Formula	Space group	System	Functional	Result	measured
ScNbGaC	P6_3mc, No. 186	-	DFT (r2SCAN)	magnetic moment 0.00 μB/atom	-
LaCoH3	Pm-3m	-	DFT (r2SCAN)	formation energy -0.41 eV/atom	-
rhombohedral CsPbF3	-	-	DFT (r2SCAN)	computed band gap 4.11 eV	-
CaPt2B	P6222	-	r2SCAN, from the optical spectrum	plasma energy of the free electrons 3.29 eV	-
Bi2IrSe4Cl	C2/m	-	DFT (r2SCAN)	frequency of ²⁰⁹Bi's highest NQR line 56.7 MHz	-
Ga2TeSe2	I4_1md, No. 109	-	r2SCAN+rVV10	volume 28.3 Å³/atom	volume 28.26 Å³/atom (diffraction)
NaLaGe2Se4	Cm, No. 8	-	DFT (r2SCAN)	electron effective mass 0.43 m_e	-
Rb2PtCl4	P4/mmm, No. 123	-	r2SCAN+rVV10 with independent particles and HSE06's gap, at long wavelengths	long-wave birefringence by independent particles 0.140; long-wave refractive index by independent particles 1.71	-
LuBiI3Br3	R3, No. 146	-	r2SCAN+D4	density 5.31 g/cm³; energy above competing phases 57 meV/atom	-
TlLuS2	R-3m	-	r2SCAN+rVV10	computed band gap 1.38 eV	-
Th3Sb2Te	I4/mmm, No. 139	-	r2SCAN+rVV10	density 9.30 g/cm³; energy above competing phases 29 meV/atom; cohesive energy 5.69 eV/atom; states at Fermi level 0.76 per eV per atom	-
Li2HgB2	R-3m, No. 166	-	DFT (r2SCAN)	volume 12.9 Å³/atom	-
YRu2As2	I4/mmm, No. 139	-	r2SCAN+rVV10	computed band gap 0.00 eV	-
ScPd3Ag	Cmmm	-	DFT-PBEsol	resistivity at 300 K of a square wire 8 nm wide 21.0 μΩ cm	-
CaY2Te7	Cmmm, No. 65	-	r2SCAN+rVV10, from the optical spectrum	plasma energy of the free electrons 5.25 eV	-
ZnTe	-	start: r²SCAN	G0W0 from r2SCAN	least direct gap by G0W0 from r2SCAN 2.65 eV; excess of the least direct gap over the band gap by G0W0 from r2SCAN 0.00 eV	band gap 2.26 eV (cubic, 300 K)
CsSbSCl2	Cm, No. 8	-	hybrid DFT (HSE06)	computed band gap 1.04 eV	-
ordered Sn0.5Ge0.5Te	R-3m, No. 166	-	HSE06+D3	magnetic moment 0.00 μB/atom	-
Li2AlCl5	P-1, No. 2	-	r2SCAN+rVV10	lowest optical vibration at Γ 54 cm⁻¹; highest vibration at Γ, with the longitudinal shift 528 cm⁻¹	-
BaNdO(BO3)	Amm2	-	r2SCAN, of the electrons alone, at long wavelengths	refractive index 1.870; birefringence 0.039	-
PtInGa	F-43m, No. 216	-	DFT (r2SCAN)	magnetic moment 0.00 μB/atom	-
CaNiAsH2	P6_3/mmc, No. 194	-	phonons alone in r2SCAN, at 300 K	mean free path of electrons at 300 K in r2SCAN 13.0 nm	-
ZrI2	R3m, No. 160	-	r2SCAN+rVV10	magnetic moment 0.00 μB/atom	-
SnO	Iba2	-	r2SCAN+rVV10	density 5.65 g/cm³; energy above competing phases 62 meV/atom; cohesive energy 4.51 eV/atom	SnO (P4/nmm): cohesive energy 4.3 eV per atom (heat of atomization of crystalline solid); SnO (tetragonal, P4/nmm): density 6.446 g/cm³